DFT results

crystal  symmetry  case  functional  remark  average volume per atom [Å³ per atom]  measured
Ga4PN3  No. 215  -  SevenNet-l3i5+D3(BJ) (machine-learned potential)  -  13.1  -
aluminium niobate  No. 30  -  AM05  -  10.1  -
CoNi4Si10  No. 71  (001) plane strained biaxially by +1.2%  GFN1-xTB (tight binding)  -  14.8  -
löllingite-type ruthenium diarsenide  -  (001) plane strained biaxially by +0.8%  MACE-MPA-0 (machine-learned potential)  -  17.3  unstrained RuAs2 (Pnnm): volume = 16.61 Å³/atom (diffraction)
ordered CdSe0.5Te0.5  No. 160  -  PET-OMat-S+D3(BJ) (machine-learned potential)  -  31.6  -
Mn2Fe3Ni7  No. 69  -  r²SCAN  doubtful: it relaxed to a cell whose proportions differ from the given one's by over 8%  11.5  -
Ni6BAs2  No. 189  -  PBEsol  -  10.7  -
HfPtSe4  P2/m  -1.2% biaxial strain in the (100) plane  PBE+D3(BJ)  -  22.1  -
NaY2CuS4  No. 63  uniaxially strained by -0.75% along [001]  PBEsol  -  20.8  -
Li2TaAsO6  R3  -  MACE-MPA-0 (machine-learned potential)  -  10.0  -
CaMg14Nb  No. 187  -  r2SCAN+D3(BJ)  -  22.4  -
NaTaSO2  No. 123  (110) plane strained biaxially by +1%  r²SCAN  -  15.5  -
ordered Sc0.8In0.2N  No. 166  uniaxially strained by +0.75% along [11-20]  PBEsol  -  11.5  -
3R-MoSSe  No. 160  -  GFN1-xTB (tight binding)  doubtful: it relaxed to a cell whose proportions differ from the given one's by over 8%  18.6  -
ordered MoS1.5Se0.5  No. 11  (001) plane strained biaxially by -2.4%  rev-vdW-DF2  -  17.9  -
orthorhombic lanthanum borate  -  P = 6 GPa  PBEsol  -  11.5  LaBO3 (Pnma) at ambient pressure: volume = 12.52 Å³/atom (diffraction)
ordered LiCl0.5I0.5  No. 166  -  PBE  -  22.2  -
SnSi2O6  No. 21  -  BLYP  -  16.9  -
L10 iron palladium  No. 123  P = 10 GPa  MEAM (force field)  -  12.9  -
Cu  I4/mmm  -  GFN1-xTB (tight binding)  -  14.1  Cu (Fm-3m): volume = 11.81 Å³/atom (diffraction)
GaSbSTe2  No. 6  -  MACE-MPA-0 (machine-learned potential)  -  31.5  -
Ti3Al5  No. 47  (010) plane strained biaxially by +3%  EAM (force field)  -  17.6  -
AgInI2  No. 140  (110) plane strained biaxially by +1%  r²SCAN  -  34.3  -
potassium fluoride  No. 225  uniaxially strained by +2% along [001]  PBEsol  -  19.0  unstrained KF (Fm-3m): volume = 19.11 Å³/atom (diffraction)
LaAlH6  R-3m  -0.5% biaxial strain in the (0001) plane  PBEsol  -  9.2  -
YGaAl2N4  No. 156  -  r²SCAN  -  12.4  -
Mg4Ga2O7  No. 194  P = 16 GPa  PBEsol  -  10.3  -
ordered W0.5Mo0.5O3  No. 25  uniaxially strained by +1.5% along [001]  PBEsol  -  14.1  -
NbV2Si6  No. 21  P = 4 GPa  PBEsol  -  13.0  -
3R-indium monoselenide  -  -  SevenNet-0+D3(BJ) (machine-learned potential)  -  29.8  -
Sr2TiNbO6  No. 87  uniaxially strained by -1% along [100]  MACE-MPA-0 (machine-learned potential)  -  12.9  -
silicon disulfide  No. 14  -  PBE+D3(BJ)  -  22.3  SiS2 (I-42d): volume = 21.34 Å³/atom (diffraction)